At the r²SCAN+SOC level, Ta2Nb2AsP3 (Cm) shows a mean atomic volume of 16 Å³/atom. According to PET-MAD-S 1.6 (machine-learned potential), BaSr3O4 (Pm-3m) (pressurized to 2 GPa) has a mean atomic volume of 18 Å³/atom. Measurements on Li3Sb (P63/mmc) find a volume of 19.88 Å³/atom (diffraction). At the SevenNet-l3i5 (machine-learned potential) level, hexagonal lithium antimonide (P6_3/mmc) shows a mean atomic volume of 20 Å³/atom. According to DFT-r2SCAN, MgSnO3 (R32) has a crystal density of 5.641 g/cm^3, an average nearest-neighbor distance ⟨dNN⟩ of 2.040 angstrom, an a-axis lattice constant of 5.241 angstrom, a c lattice constant of 14.18 angstrom and an average Sn-site bond length (6 nearest neighbors) of 2.082 angstrom. According to DFT-HSE06, Mg2SeTe (R3m) (-3.6% biaxial strain parallel to (0001)) has a mean atomic volume of 28 Å³/atom. According to DFT-r2SCAN, Be3ZnSeTe3 (R3m) has a crystal density of 5.059 g/cm^3, an average nearest-neighbor distance ⟨dNN⟩ of 2.398 angstrom, an a-axis lattice constant of 4.003 angstrom, a c lattice constant of 39.31 angstrom and an average Be-site bond length (4 nearest neighbors) of 2.419 angstrom. When Ta2Ge (phase not stated) is measured, the band gap is 0 eV (a metal, no gap). According to DFT (LDA), Ta2Ge (I4/mmm) has a calculated band gap of 0.0 eV. According to MACE-MPA-0 (machine-learned potential), rubidium ozonide (P2_1) (remark: doubtful: it relaxed to a cell whose proportions differ from the given one's by over 8%) has a formation energy from the elements of -0.8 eV/atom. At the MACE-MPA-0 (machine-learned potential) level, Cd2AuZn3 (R-3m) shows a lowest optical-branch frequency at the BZ center (negative for an imaginary mode) of 31.42 cm⁻¹. At the GFN1-xTB (tight binding) level, LiAg3I4 (I-42m) shows a lowest optical-branch frequency at the BZ center (negative for an imaginary mode) of 45.71 cm⁻¹. According to PET-MAD-S 1.6 (machine-learned potential), Rb2LiAlH6 (P-3m1) has a shear modulus (VRH average) of 11.37 GPa, an E_VRH of 28.06 GPa, a single-crystal elastic constant C11 of 39.02 GPa, a single-crystal elastic constant C12 of 11.44 GPa, a single-crystal elastic constant C13 of -1.75 GPa and a single-crystal elastic constant C33 of 65.39 GPa. According to DFT-r2SCAN, K2BaSnI6 (R3) (-0.8% [11-20] uniaxial strain) has a mean atomic volume of 49 Å³/atom.